DFT results

Formula, Symmetry, System, experimental value, Functional, Remark, Result
WMoC, P21212, "(001) surface, 6.0 Å film", -, PBEsol, -, DOS within ~0.2 eV of E_F 0.679 states/eV per atom
SnTiO4, I4_1md, "(110) surface, film thickness 4.7 Å", -, PET-OMAD-S (machine-learned potential), -, surface energy per unit area 0.98 J/m^2
low cristobalite (SiO2), -, "(001) surface, film thickness 12.4 Å", SiO2 (phase not stated): mean surface energy = 0.307 J/m² (silica), CHGNet 0.3.0 (machine-learned potential), -, surface energy per unit area 1.86 J/m^2
MgMnS3, R-3, "substitutional vanadium on the manganese site, 1 of 6 replaced", -, PBEsol, -, net spin magnetic moment per cell 2 μB; maximum spin magnetic moment on a single atom 2.564 μB
PbSb2O6-type CaSb2O6, -, "(11-20) surface, film thickness 10.6 Å", -, r2SCAN+D4, -, CBM depth below vacuum 4.98 eV
Cd3SSeTe, P3m1, "neutral tellurium vacancy, cell size N_atoms = 24", -, PBE, -, calculated widest band gap in the vicinity of the Fermi level 0.729 eV; calculated gap between the highest occupied and lowest unoccupied levels 0.729 eV
Y4AsO4Cl, P2/m, "substitutional nitrogen on the oxygen site (site 1 of 2), x_N = 12.5%", -, HSE06, -, calculated gap between the highest occupied and lowest unoccupied levels 0.000 eV
bcc K, -, "substitutional rubidium, 1 of 32 replaced", -, PBE, -, DOS within ~0.4 eV of E_F 0.797 states/eV per atom
TiSi, Cmmm, "neutral silicon vacancy, in the titanium-rich limit, using a cell of 32 atoms", -, PBE, -, E_f 0.83 eV
WSSe, P3m1, "substitutional chlorine on the selenium site (site 2 of 4), 1 of 12 replaced", -, PBE+D3(BJ), -, a 3.209 angstrom; lattice parameter c 24.87 angstrom; ⟨d⟩ from the doped site to its 3 NNs 2.491 angstrom; atomic volume change ΔΩ/Ω_0 -0.658 %
orthorhombic perovskite CaRuO3, -, -, volume = 11.29 Å³/atom (diffraction), PBEsol, doubtful, cell volume per atom 11.1 Å3/atom
GaAlNP, R3m, "(11-20) surface, film thickness 7.1 Å", -, PBE, -, ionization potential (IP) 5.40 eV
Na2TaNbO6, R-3, -, -, PBE, -, a 5.541 angstrom; lattice parameter c 13.71 angstrom; D_calc 5.681 g cm⁻³; ⟨d_NN⟩ 2.080 angstrom; shortest interatomic distance 1.990 angstrom
Ta2CrSi6, C222, "(001) surface, film thickness 6.5 Å", -, PBEsol, doubtful, DOS within ~0.2 eV of E_F 0.883 states/eV per atom
HfNF, Pmn21, -, -, PBE, -, "hole conductivity effective mass (directional harmonic mean) 0.885 mₑ; Hill shear modulus 56.78 GPa; aggregate Young's modulus Y (VRH) 148.2 GPa; Voigt-Reuss-Hill Poisson ratio ν_VRH 0.305; speed of sound (longitudinal, polycrystalline) 4.924 km s⁻¹"
VNbSe4, P2/m, "freestanding sheet, 1 ML", -, PBE+D3(BJ), -, vacuum work function 4.96 eV
CsI, -, "(110) film, about 10 Å thick, with K for the outermost Cs", -, LDA, -, ionization potential (IP) 5.09 eV
PtCo2Si6, Immm, "(001) surface, film thickness 17.3 Å", -, r2SCAN, -, surface energy per unit area 1.95 J/m^2
InTe, P6_3/mmc, "freestanding sheet, 1 ML", -, SevenNet-0+D3(BJ) (machine-learned potential), -, cleavage energy 0.32 J/m^2
cubic CdS, F-43m, "(110) surface, film thickness 16.8 Å", CdS (P63mc): electron affinity = 4.5 eV (n-type), HSE06@PBE, -, CBM depth below vacuum 4.48 eV
Pt2Pd2Se6TeS, P1, -, -, r2SCAN, -, conduction-band effective mass 0.42 mₑ
ZrSnS4, P2/m, "sheet, 1 layer", -, PET-OMat-S+D3(BJ) (machine-learned potential), -, formation energy from the elements -0.96 eV per atom
Ti2CN, P4/mmm, "(110) surface, film thickness 8.6 Å", -, PBE, -, vacuum work function 3.50 eV
AuGaAl, P4mm, "(110) surface, film thickness 12.9 Å", -, optB88-vdW, -, DOS within ~0.2 eV of E_F 0.324 states/eV per atom
Zr2TaC2N, I4/mmm, "neutral hydrogen in an interstitial position, cell size N_atoms = 30", -, r2SCAN, -, maximum displacement of a host atom from its unrelaxed position 0.083 angstrom
MnNiCl4, -, freestanding sheet, -, revPBE, -, maximum spin magnetic moment on a single atom 4.650 μB
In4As3Sb, P-43m, -, -, PET-MAD-S 1.6 (machine-learned potential), -, "empirically predicted hardness H_V 3.378 GPa; speed of sound (longitudinal, polycrystalline) 3.819 km s⁻¹; aggregate shear-wave velocity V_S 2.002 km s⁻¹; elastic Debye temperature θ_D 214.6 K"
WMoS4, R3m, "neutral molybdenum vacancy, 24-atom supercell, referenced to the pure elements", -, vdW-DF-cx, doubtful: it includes the strain energy of another functional's geometry, E_f 6.80 eV
TaNbMo2As8, Cm, -, -, LDA, -, DOS within ~0.4 eV of E_F 0.332 states/eV per atom
rhombohedral Bi, -, "(11-20) surface, film thickness 13.7 Å", -, PBEsol, -, DOS within ~0.2 eV of E_F 0.323 states/eV per atom
WMoSeTe3, P3m1, "neutral antisite molybdenum on the tellurium sublattice (site 1 of 3), 24-atom supercell, referenced to the pure elements", -, PET-OMAD-S (machine-learned potential), doubtful: it includes the strain energy of another functional's geometry, E_f 3.96 eV
CsCl-type CsBr, -, "(110) surface, film thickness 15.0 Å", "bulk CsBr (CsCl type, Pm-3m): band gap = 7.3 eV (mostly low-temperature values)", PBEsol, -, calculated smallest direct gap 3.960 eV